According to HSE06+D3, orthorhombic RhCeAs (space group Pnma) has a formation energy per atom of -1.4 eV atom⁻¹. According to r²SCANh, LiIO3 (space group P63) (remark: of the electrons alone, at long wavelengths) has a refractive index of 1.81 and an optical birefringence of 0.124. In experiments on it, the refractive index is 1.883 (hexagonal, at 633 nm) and the size of the birefringence is 0.15 (α, single crystal, approximate, no - ne). At the DFT (PBEsol) level, rhombohedral In2Zn2S5 (space group R3m) shows a lattice parameter along the a axis of 3.855 Å and a length of lattice vector c of 45.286 Å. As measured, it has a = 3.85, c = 46.27 Å (diffraction). According to PET-MAD (a learned potential that was trained on r²SCAN), at its own relaxed structure and not DFT's, AlB2-type ScB2 (space group P6/mmm) has an average volume per atom of 10 Å³/atom. Experimentally, ScB2 (P6/mmm) has a volume of 10.08 Å³/atom (diffraction). According to DFT (PBE), diopside (MgCaSi2O6) (space group C2/c) has an average volume per atom of 11 Å³/atom. As measured, it has a volume of 10.93 Å³/atom (10 K, diffraction). According to HSE06+D3, Y-124 (Cu4YBa2O8) has a theoretical VBM–CBM gap of 0.9 eV. At the r²SCAN0 level, C14 YOs2 (space group P63/mmc) shows a lattice parameter along the a axis of 5.228 Å and a length of lattice vector c of 8.925 Å. As measured, it has a = 5.307, c = 8.786 Å (MgZn2 type (C14)). At the r²SCAN+rVV10 level, bütschliite K2CaC2O6 shows an elastic constant C33 of 57.7 GPa, an elastic constant C44 of 12.3 GPa and an elastic constant C66 of 46.1 GPa. At the rev-vdW-DF2 level, FeB-type MnB shows a total magnetic moment per atom of 0.9 μ_B/atom. As measured, it has a saturation moment per atom of 0.97 μB (0 K). At the optB88-vdW level, orthorhombic PbFeO4B (space group Pnma) shows a Fe spin magnetic moment m_s of 3.41 Bohr magnetons. According to B3LYP, cubic perovskite TlMnCl3 (space group Pm-3m) has an elastic constant C33 of 52.7 GPa, an elastic constant C44 of 15.4 GPa and an elastic constant C66 of 15.4 GPa. At the HSE06+D3 level, Ca3WO6 (space group P21/c) shows an average volume per atom of 12 Å³/atom. In experiments on it, the volume is 12.91 Å³/atom (diffraction). At the DFT (PBEsol) level, monoclinic InCdCsTe3 (space group C2/c) shows an average volume per atom of 40 Å³/atom. Experiment gives it a volume of 39.58 Å³/atom (293 K, diffraction). At the QSGW level, chalcopyrite AlAgTe2 (on the r2SCAN+rVV10 structure) shows a theoretical minimum direct energy gap of 2.71 eV. In the lab, AlAgTe2 (I-42d) shows a band gap of 2.2 eV (chalcopyrite). According to r²SCAN+D4, rhombohedral V2Ba3O8 (space group R-3m) has a formation energy per atom of -3.2 eV atom⁻¹. At the vdW-DF-cx level, cubic V3Si shows an incompressibility of 209 GPa. Measurements on it find a bulk modulus of 176 GPa (300 K).